[WC] In3SbP2 in I-4m2, biaxially strained by -0.5% in the (110) plane: energy relative to the unstrained cell = 0.266 meV/atom, mean in-plane stress, positive in tension = -0.330 GPa
[PBEsol] EuSnN2 in P3m1, (0001) biaxial strain, ε∥ = +1.6%, ε⊥ = 0 (remark: doubtful): spin polarisation near the Fermi level = 88.92 %
[CHGNet 0.3.0 (machine-learned potential)] B2 ruthenium aluminide in Pm-3m, biaxially strained by +1.5% in the (001) plane: volume = 13.6 Å³ per atom; vs measured: unstrained RuAl (Pm-3m): volume = 13.39 Å³/atom (diffraction)
[SevenNet-0 (machine-learned potential)] CuScF4 in R-3m: elastic constant C11 = 120.4 GPa, elastic constant C12 = 72.96 GPa, elastic constant C13 = 47.57 GPa, elastic constant C33 = 81.97 GPa, elastic constant C44 = -122.0 GPa